Simulation summary

Within DFT-r2SCAN, ZnTe (F-43m) (+2% biaxial strain in the (001) plane) is found to have a mean atomic volume of 29.1 Å³/atom. Measurements on unstrained ZnTe (F-43m) find a volume of 28.22 Å³/atom (diffraction).